## AgNiAsI (R3m, no. 160)
PBE results
formation enthalpy: 0.02 eV atom⁻¹

## TaN (P-62m)
PET-OMat-S (machine-learned potential) results
bulk modulus: 308 GPa
experiment: bulk modulus = 288 GPa (powder, synchrotron X-ray diffraction in a diamond anvil cell)

## aluminum chloride (AlCl₃) (C2/m, no. 12), biaxially strained by -2.25% in the (001) plane, cell otherwise fixed
PBE+D3(BJ) results
lowest optical-branch frequency at the BZ center (negative for an imaginary mode): 119.7 cm⁻¹
mean electronic dielectric constant ε_∞: 3.190
orientationally averaged refractive index in the long-wavelength limit: 1.786
experiment: unstrained AlCl3 (C2/m): refractive index = 1.56 (at 589 nm)

## Cs2Ag2SiGeO6 (C2)
r2SCAN results
formation enthalpy: -1.67 eV atom⁻¹

## ordered Ga₀.₅Al₀.₅N (P4/mmm, no. 123), biaxially strained by -0.8% in the (001) plane
PBEsol results
a: 2.904 angstrom
unit-cell edge length c: 4.173 angstrom
ρ_calc: 5.886 g/cm3
average nearest-neighbor distance: 2.053 angstrom
minimum distance from N to its nearest neighbors: 2.053 angstrom
d_max from N to its first coordination shell: 2.086 angstrom

## ZnY₆SiN₈ (Pm, no. 6)
HSE06 results
theoretical direct band gap: 2.269 eV

## aluminum gallium phosphide (AlGa₂P₃) (I4̄m2, no. 119)
SevenNet-0 (machine-learned potential) results
second-order elastic constant C44: 34.51 GPa
Poisson's ratio (Voigt–Reuss–Hill average): 0.331
empirically estimated Vickers hardness: 4.304 GPa
longitudinal acoustic velocity (polycrystalline average): 5.729 km/s
S-wave velocity of the polycrystalline material: 2.880 km/s
Θ_D (elastic): 349.2 K

## intermetallic Ni₂AlFe (P4/mmm, no. 123), keeping the Ni₂MnFe lattice
PBE results
mean density of states in a window of roughly ±0.2 eV centred on E_F: 0.749 states/eV per atom
mean Fermi speed: 3.324 10⁵ m/s
spin polarisation near the Fermi level: -44.75 %
max. atomic spin moment m_s: 2.757 μB

## L12 Ag₃Au
rSCAN results
theoretical energy gap: 0.00 eV

## cubic double perovskite Sr₂GaTaO₆
rev-vdW-DF2 results
theoretical direct band gap: 4.080 eV

## AgInOSe (P3m1)
PBE+D3(BJ) results
mean density of states in a window of roughly ±0.2 eV centred on E_F: 0.464 states/eV per atom

## hafnium titanium nitride (HfTi₂N₃) (C2/m, no. 12), biaxially strained by -3% in the (001) plane
PBEsol results
d_max from Ti to its first coordination shell: 2.149 angstrom
out-of-plane strain normal to (001): 2.106 %